- CIN in Pmmn: HSE06+D3 theoretical band-gap energy 5.44 eV
- PbGe2Cl6 in C2/m: vdW-DF-cx theoretical band-gap energy 2.74 eV
- Ba2RuS6Sr in I4/m, P = 3 GPa: DFT (PBEsol) theoretical band-gap energy 0.00 eV
- Ti5Co6Ni in Immm: MS-PBEl theoretical band-gap energy 0.00 eV
- As3Ga4InSb2 in Imm2: hybrid DFT (HSE06) theoretical band-gap energy 0.43 eV
- Li2HgSiS3Se in P1: SCAN0 theoretical band-gap energy 4.24 eV
- MnO4Rb3 in I-42m, with the lattice vectors of K3MnO4: DD-RSH-CAM theoretical band-gap energy 6.09 eV
- phosphorus (P) in R-3m, P = 6 GPa: HSE06+D3 theoretical band-gap energy 0.88 eV [measured: P (black phosphorus (orthorhombic), Cmce) at ambient pressure: band gap = 0.33 eV (4.4 K, scanning tunneling spectroscopy)]
- BiGaCl6 in R-3, on the lattice of BiAlCl6: RS-DDH theoretical band-gap energy 4.04 eV
- CoIr2PdSi2 in P3m1, ε_biax = -3% in the (0001) plane: DFT (r2SCAN) theoretical band-gap energy 0.00 eV
- LaMgNO in Pca21: hybrid DFT (HSE06) theoretical band-gap energy 2.55 eV
- AgAlO2 in P63/mmc, +2.4% biaxial strain in the (11-20) plane: DD-r²SCANH theoretical band-gap energy 2.95 eV [measured: unstrained AgAlO2 (β, cristobalite type): band gap = 2.95 eV]
- Nb3Ta4 in P6/mmm, with the lattice vectors of Ta4V3: hybrid DFT (HSE06) theoretical band-gap energy 0.00 eV
- AlMo6Nb in P4/mmm: M11-L theoretical band-gap energy 0.00 eV
- HfLa2O6Sr in R-3: RS-DDH theoretical band-gap energy 6.08 eV
- AsFS3 in Pc, with the lattice vectors of PS3F: HSE06+D3 theoretical band-gap energy 2.59 eV
- C8H6F3NO in P-1, P = 3 GPa: TASK theoretical band-gap energy 3.83 eV
- BCSc6 in P2/m, ε_biax = +0.8% in the (001) plane: DFT (r2SCAN) theoretical band-gap energy 0.00 eV
- Al2GaMn in P63/mmc, ↑↓↑↓ spin order: MGGAC theoretical band-gap energy 0.00 eV
- CsCoC4O4 in I-4, -0.5% biaxial strain in the (001) plane: DFT (PBEsol) theoretical band-gap energy 3.83 eV
- In4S4SeTe in C2/m: hybrid DFT (HSE06) theoretical band-gap energy 0.00 eV
- AgInOS in P21/c, with the lattice vectors of AgGaOS: GW (G0W0 from r²SCAN) theoretical band-gap energy 1.46 eV
- Sb2Sc2Se3Te3 in R3m, ε_biax = -1% in the (0001) plane: r²SCAN+rVV10 theoretical band-gap energy 0.49 eV
- Ag3Cu3Pt in Cmcm, ε_biax = +0.5% in the (100) plane: DFT (r2SCAN) theoretical band-gap energy 0.00 eV